Calculated properties

At the SevenNet-0 (machine-learned potential) level, Cu1 In5 S4 Se4 (No. 111) (remark: without LO-TO splitting) shows an ω_max(Γ) of 296 cm^-1.
According to SevenNet-0 (machine-learned potential), Ba1 F6 Ir1 (No. 166) (remark: without LO-TO splitting) has an ω_max(Γ) of 571 cm^-1.
According to PET-OMat-S (machine-learned potential), C1 Pb2 Sc4 (No. 139) (remark: without LO-TO splitting) has an ω_max(Γ) of 526 cm^-1.
According to PET-OMat-S (machine-learned potential), Al1 Ge2 Pt7 (No. 139) (remark: without LO-TO splitting) has an ω_max(Γ) of 246 cm^-1.
At the GGA-PBEsol level, Ba1 Hf1 O6 P2 (No. 148) (remark: without LO-TO splitting) shows an ω_max(Γ) of 965 cm^-1.
At the GGA-PBEsol level, Hf5Fe4Ge (P4/mmm) (remark: without LO-TO splitting) shows an ω_max(Γ) of 245 cm^-1.
At the MACE-MPA-0 (machine-learned potential) level, ordered Na0.5Li0.5GeCl3 (No. 146) (remark: without LO-TO splitting) shows an ω_max(Γ) of 296 cm^-1.
According to GGA-PBEsol, Co7 V1 (No. 187) (remark: doubtful; without LO-TO splitting) has an ω_max(Γ) of 296 cm^-1.
At the MACE-MPA-0 (machine-learned potential) level, Al2 B2 Bi1 In1 Sb4 (No. 44) (remark: without LO-TO splitting) shows an ω_max(Γ) of 426 cm^-1.
At the MACE-MPA-0 (machine-learned potential) level, C1 Hf1 Ta2 (No. 65) (remark: without LO-TO splitting) shows an ω_max(Γ) of 463 cm^-1.
According to GGA-PBEsol, Cu3Se2 (R32) (remark: without LO-TO splitting) has an ω_max(Γ) of 217 cm^-1.
At the vdW-DF-C09 level, ordered Cs0.5Rb1.5S (No. 115) (remark: without LO-TO splitting) shows an ω_max(Γ) of 194 cm^-1.
At the PET-OMat-S (machine-learned potential) level, NbFeIrNi (Pmmm) (remark: without LO-TO splitting) shows an ω_max(Γ) of 239 cm^-1.
At the GGA-PBEsol level, Li3 O4 P1 (No. 121) (remark: without LO-TO splitting) shows an ω_max(Γ) of 983 cm^-1. Measurements on Li3 O4 P1 (Pnma) find a highest zone-centre phonon of 1153 cm⁻¹ (powder, infrared absorption).
At the GGA-PBEsol level, Ge1 In2 (No. 225) (remark: without LO-TO splitting) shows an ω_max(Γ) of 122 cm^-1.
At the EAM (force field) level, Cu1 Ta1 W2 (No. 225) (remark: without LO-TO splitting) shows an ω_max(Γ) of 193 cm^-1.
At the GGA-PBEsol level, Ba1 Pb2 Zn1 (No. 139) (remark: without LO-TO splitting) shows an ω_max(Γ) of 126 cm^-1.
According to MACE-MPA-0 (machine-learned potential), Nb11 Ti1 (No. 71) (remark: without LO-TO splitting) has an ω_max(Γ) of 203 cm^-1.
According to r²SCAN, Au3 Nb1 Se1 Te3 (No. 160) (remark: without LO-TO splitting) has an ω_max(Γ) of 270 cm^-1.
According to MACE-MPA-0 (machine-learned potential), C1 Si1 Ta3 (No. 63) (remark: without LO-TO splitting) has an ω_max(Γ) of 658 cm^-1.
At the MACE-MPA-0 (machine-learned potential) level, KCd2Ge2As3 (R-3m) (remark: without LO-TO splitting) shows an ω_max(Γ) of 177 cm^-1.
At the PET-OMat-S (machine-learned potential) level, Hf1 In1 Sc2 (No. 123) (remark: without LO-TO splitting) shows an ω_max(Γ) of 196 cm^-1.
At the GGA-PBEsol level, Mg1 Pt2 Zr3 (No. 123) (remark: without LO-TO splitting) shows an ω_max(Γ) of 281 cm^-1.
At the GGA-PBEsol level, Al2 In1 N4 Y1 (No. 156) (+3% biaxial strain in the (0001) plane) (remark: without LO-TO splitting) shows an ω_max(Γ) of 748 cm^-1.